First-principles data

## PdKCsH2 in No. 160
HSEsol results
calculated band gap: 2.58 eV

## InScZnSSe3 in No. 1
r²SCANh results
calculated band gap: 2.93 eV

## ZrAl2O5 in No. 63, ε_biax = +1% in the (001) plane, all other strains zero
sX-LDA results
calculated band gap: 6.29 eV

## GaBAsSb in No. 156
r²SCAN results
calculated band gap: 0.00 eV

## ordered Cd0.5Zn0.5PbSb2 in No. 82
GGA-PBEsol results
calculated band gap: 0.00 eV

## strontium orthogermanate in No. 139
HSE06 results
calculated band gap: 4.64 eV

## ordered Co3Si0.5Ge0.5 in No. 225
HSE12s results
calculated band gap: 0.00 eV

## tetragonal IrV, under biaxial strain of +1% in the (100) plane
GW (G0W0 from PBE) results
calculated band gap: 0.00 eV

## CrLi2OF5 in No. 8
MVS results
calculated band gap: 1.59 eV

## Bi3Zn3MgCs in No. 25
GGA-PBEsol results
calculated band gap: 0.00 eV

## ordered Na0.5Li1.5SrO2 in No. 8
r²SCAN results
calculated band gap: 4.15 eV

## Al2In3N2P3 in No. 160, +2.4% uniaxial deformation along [1-100]
TM results
calculated band gap: 0.00 eV

## PtBa2H4 in No. 139, same cell size and shape as Sr2PtH4
HSE06 results
calculated band gap: 2.46 eV

## InCd2NaSe3S in No. 8, same cell size and shape as NaCd2GaSe3S
HSE06 results
calculated band gap: 2.10 eV

## Co5Si in No. 38
HSE06 results
calculated band gap: 0.00 eV

## W in P6/mmm
N12-SX results
calculated band gap: 0.00 eV
lab value: W (Im-3m): band gap = 0 eV (a metal, no gap)

## h-boron nitride in No. 194, +1% uniaxial deformation along [11-20]
GFN1-xTB (tight binding) results
calculated band gap: 4.00 eV
lab value: unstrained BN (hexagonal, P63/mmc): band gap = 6.4 eV (approximate)

## PtScMg in No. 107
LDA results
calculated band gap: 0.00 eV

## Cu2In in C2/c, +2.4% biaxial strain in the (010) plane, other dimensions held
LDA results
calculated band gap: 0.00 eV

## ordered LiCl0.75Br0.25 in No. 221, under biaxial strain of -1.2% in the (001) plane
HSE06 results
calculated band gap: 7.33 eV

## BiCaSe3 in No. 12
GLLB-SC results
calculated band gap: 2.14 eV

## InAuZr4 in No. 10
r²SCAN results
calculated band gap: 0.00 eV

## SnScSbTe4 in No. 160, -2% uniaxial deformation along [0001]
HSEsol results
calculated band gap: 0.54 eV

## Y2In2SeS5 in Cm
HSE06+D3(BJ) results
calculated band gap: 1.67 eV